We ran DFT-r2SCAN on Ag₂MnSe₂O₈ [C2/c] and found that its maximum atom-resolved spin moment is 4.560 μ_B.
We ran DFT-HSE06 on Sr₂RuSnO₆ [P4/mmm] (at a pressure of 5 GPa) and found that its maximum atom-resolved spin moment is 1.472 μ_B.
We ran DFT (LDA) on FeNbO₄ [Cmmm] (antiferromagnetic order between adjacent (110) planes) and found that its maximum atom-resolved spin moment is 3.819 μ_B and its energy difference E − E(FM start) is -68.71 meV per Fe atom.
When Na2MnCl4 [Pbam] is calculated with DFT-r2SCAN, the maximum atom-resolved spin moment is 4.444 μ_B.
We ran PBE+U on Ba2FeInF9 [P21] and found that its maximum atom-resolved spin moment is 3.770 μ_B.
When TiBiAl₂O₆ [P4/mmm] is calculated with DFT-HSE06, the maximum atom-resolved spin moment is 0.971 μ_B.
When InCr3Ga2O9 [Cmcm] is calculated with PBE+U, the maximum atom-resolved spin moment is 2.970 μ_B.
We ran DFT-HSE06 on Pb₂TiRuO₆ [P4/mmm] (remark: doubtful) and found that its maximum atom-resolved spin moment is 1.111 μ_B.
When unstrained CrN (orthorhombic, Pnma) is measured, the ordered moment is 2.4 μB (for Cr). When CrN [I4/mmm] (+3.6% shear deformation between [100] and [001]) is calculated with DFT-PBEsol, the maximum atom-resolved spin moment is 1.867 μ_B, the elastic strain energy is 2.959 meV/atom and the shearing stress is 3.106 GPa.
When CuGa₂O₄ [Fd3̄m] (in the unit cell of MnGa₂O₄) is calculated with DFT-PBEsol, the maximum atom-resolved spin moment is 0.565 μ_B.
We ran DFT-r2SCAN on CaCrSi2O7 [Cmcm] and found that its maximum atom-resolved spin moment is 2.040 μ_B.
As measured, unstrained LiCoF4 (P21/c) has an ordered moment of 3.62 μB (for Co, 2 K, neutron powder diffraction). When LiCoF₄ [P2₁/c] (-2% [100] uniaxial strain) is calculated with DFT-r2SCAN (remark: not the ground state), the maximum atom-resolved spin moment is 3.052 μ_B, the elastic strain energy is 0.803 meV/atom and the uniaxial stress σ (positive in tension) is -1.253 GPa.
We ran DFT-r2SCAN on AgZnVO₄ [P4₁22] and found that its maximum atom-resolved spin moment is 0.000 μ_B.
When Ba4Mn3F14 [P-62m] is calculated with PBE+U, the maximum atom-resolved spin moment is 4.670 μ_B.
We ran DFT-PBEsol on MnCoPtNi [Pmmm] and found that its maximum atom-resolved spin moment is 2.783 μ_B.
When VNbO₄ [Pmma] (in the ferromagnetic phase) is calculated with DFT-HSE06, the maximum atom-resolved spin moment is 1.713 μ_B.
We ran PBE+U on FeZn₂F₆ [P4₂/mnm] and found that its maximum atom-resolved spin moment is 3.790 μ_B.
When calcite-type CrBO₃ is calculated with HSE03, the maximum atom-resolved spin moment is 2.489 μ_B.
When Pb₃V₄O₁₃ [R3m] is calculated with PBE+U, the maximum atom-resolved spin moment is 0.000 μ_B.
When La₂FeAlO₆ [Fm3̄m] is calculated with r²SCAN+rVV10, the maximum atom-resolved spin moment is 3.898 μ_B.
We ran DFT-PBE on YNi₃Ga₂ [P6/mmm] and found that its maximum atom-resolved spin moment is 0.000 μ_B.
We ran PBE+U on Ba₂CoB₆O₁₂ [R3̄] and found that its maximum atom-resolved spin moment is 2.770 μ_B.
We ran DFT-PBE on MgFeO₂ [Pmmm] and found that its maximum atom-resolved spin moment is 3.273 μ_B.
We ran DFT-r2SCAN on FeCo₂NiB₄ [Pm] (at a pressure of 16 GPa) and found that its maximum atom-resolved spin moment is 1.176 μ_B.
We ran DFT-PBE on LaTiAl₂O₆ [I4̄2m] (in the unit cell of LaYAl₂O₆) and found that its maximum atom-resolved spin moment is 0.861 μ_B.
When SrMnPb₂ [P4/nmm] is calculated with DFT-HSE06, the maximum atom-resolved spin moment is 4.258 μ_B.
When Na₄FeO₃ [Cc] is calculated with PBE+U, the maximum atom-resolved spin moment is 3.690 μ_B.
We ran DFT-r2SCAN on Co₂Ti₂O₇ [Fdd2] and found that its maximum atom-resolved spin moment is 2.990 μ_B.
We ran DFT-HSE06 on a 2D slab of IrRuCl₆ (uniaxial strain εxx = +1%, x ∥ shortest lattice vector) and found that its maximum atom-resolved spin moment is 0.873 μ_B.
We ran BLYP on VCuCl₂F [C2/m] (at a pressure of 4.5 GPa) and found that its maximum atom-resolved spin moment is 2.619 μ_B.
We ran LAK on Sr₂TiMnO₆ [P4/mmm] (uniaxial strain ∥ [100]: +2%, transverse dimensions constant) (remark: not the ground state) and found that its maximum atom-resolved spin moment is 2.733 μ_B.
We ran PBE+U on EuGd₂Ta₂O₉ [I4/mmm] and found that its maximum atom-resolved spin moment is 6.840 μ_B.